| Compound | Space group | System | Theory | Volume [Å³/atom] | measured |
|---|---|---|---|---|---|
| Co5Ge2Si3 | C2/m, No. 12 | biaxial ε∥ = +0.75%, (001) plane | MACE-MPA-0 (machine-learned potential) | 11.3 | - |
| In2SSe2 | P-3m1, No. 164 | biaxial ε∥ = -2%, (0001) plane | r2SCAN+D3(BJ) | 24.2 | - |
| magnesium chromium sulfide MgCr2S4 | Fd-3m, No. 227 | at 5 GPa | CHGNet 0.3.0 (machine-learned potential) | 17.9 | - |
| YAl2BN4 | P3m1, No. 156 | - | rev-vdW-DF2 | 9.2 | - |
| cesium rubidium strontium chloride CsRbSr2Cl6 | Amm2, No. 38 | biaxial ε∥ = +0.5%, (001) plane | PET-OMAD-S+D3(BJ) (machine-learned potential) | 30.4 | - |
| GeSi3O8 | Immm, No. 71 | at 4 GPa | rigid-ion Morse (force field) | 8.5 | - |
| tantalum tungsten molybdenum phosphide TaWMo2P4 | Pmm2, No. 25 | - | RPBE | 15.2 | - |
| In3AlSb2As2 | C2 | -1.6% biaxial strain in the (100) plane | DFT-r2SCAN | 29.6 | - |
| D019 Ti3Sn | - | - | DFT-r2SCAN | 17.9 | - |
| Ce2GaSb4As | I4mm, No. 107 | - | PET-OMat-S (machine-learned potential) | 25.0 | - |
| half-Heusler ErNiSb | - | - | MACE-MPA-0 (machine-learned potential) | 21.1 | volume = 20.55 Å³/atom (diffraction) |
| Te | P3_221, No. 154 | at 4 GPa | DFT-r2SCAN | 31.1 | Te (P3121) at ambient pressure: volume = 34.00 Å³/atom (diffraction) |
| Sr2SnZrS2O4 | I4/m | - | DFT (LDA) | 16.3 | - |
| titanium iridium palladium silicide Ti2IrPdSi4 | Pm, No. 6 | - | DFT-PBEsol | 14.2 | - |
| zinc-blende GaN | - | biaxial ε∥ = +1.2%, (110) plane | DFT-PBEsol | 11.6 | unstrained GaN (P63mc): volume = 11.52 Å³/atom (diffraction) |
| hafnium zirconium titanium silicide HfZr2TiSi4 | Pm, No. 6 | - | PET-OMat-S (machine-learned potential) | 16.9 | - |
| RbLuPI | R3m, No. 160 | at 4 GPa | DFT-PBE | 29.8 | - |
| lanthanum yttrium aluminum oxide LaYAl2O6 | I-42m, No. 121 | - | DFT-PBEsol | 10.4 | - |
| Lu2ScAl9 | P-3m1 | - | PET-MAD-S 1.6 (machine-learned potential) | 18.0 | - |
| GaAl2As2Sb | P3m1, No. 156 | - | DFT-r2SCAN | 25.0 | - |
| Al6N5Sb | P3m1, No. 156 | - | PET-MAD-S 1.6 (machine-learned potential) | 13.0 | - |
| GeTi3O8 | C2, No. 5 | - | DFT-PBE | 23.9 | - |
| simple cubic Sn | - | - | DFT-PBE | 29.2 | Sn (I41/amd): volume = 27.05 Å³/atom (diffraction) |
| MgZnO2 | Pm | +1% biaxial strain in the (001) plane | PET-OMat-S (machine-learned potential) | 10.1 | - |